Simulation summary

Formula	Symmetry	System	Method	Volume [Å3/atom]	experimental value
TiNbMo	No. 42	-	PBE	16.9	-
La₂Pd₂In	No. 127	-	PBE	25.2	-
ScTiPt₂In	No. 136	-	r2SCAN	18.0	-
Li₅Co₂MnO₈	No. 2	-	r²SCAN+U	8.1	-
NH₄FeBr₃	No. 1	-	r²SCAN+rVV10	16.1	-
K₂FeO₃F	No. 164	-	r2SCAN	17.6	-
HgCr2O4	Fd-3m	-	PBE0	11.6	volume = 11.53 Å³/atom (293 K, diffraction)
CsI₃	No. 62	-	r2SCAN	50.0	volume = 47.45 Å³/atom (diffraction)
MnNiCuAl	No. 216	-	r2SCAN	12.4	-
V2O3F4	P1	-	r²SCAN+U	15.0	-
Fr₂AgBi	No. 63	-	r²SCANh	46.5	-
Ca₂CN	No. 12	-	r2SCAN	17.7	-
Ca₃La₂Pb₃	No. 193	-	r²SCAN+rVV10	34.5	-
Ta3WNi4	P4/mmm	-	r2SCAN	13.9	-
PbNiO3	R-3	-	r²SCAN+U	12.0	-
KPtTaTe₃	No. 12	without spin polarization	r2SCAN	29.3	-
Pt₇Cu	No. 225	-	PBE	15.2	volume = 14.77 Å³/atom (diffraction)
NaLi3N4	Cmmm	no spin	r2SCAN	9.3	-
RbFe(O₂)(S₂O₆)	No. 10	-	r²SCAN+U	14.9	-
Rb₂PaWO₆	No. 225	-	HSE06	14.7	-
CsRu(PO₄)₂	No. 147	-	r²SCANh	15.4	-
Fe3Ir4Be	P-3m1	-	r2SCAN	12.8	-
Li4Ni3Fe4O11	Cm	-	r²SCAN+U	8.9	-
LiBi4Br5	Cm	-	HSEsol	35.3	-
Cr(IO₃)₃	No. 173	-	r²SCAN+rVV10	14.1	-
Sc₂RuCu	No. 225	-	r2SCAN	16.5	-
Co₅Sc₂O₁₂	No. 2	-	PBE	10.5	-
C₈H₆O₄S₂	No. 2	-	r²SCAN+D4	11.1	-
Mg(BF₄)I	No. 138	-	r2SCAN	17.2	-
BiHgF₆	No. 225	-	r2SCAN	21.1	-
RbY₂AsS₂	No. 164	-	r²SCAN+rVV10	26.2	-
SnSi₃S₈	No. 81	-	r2SCAN	23.9	-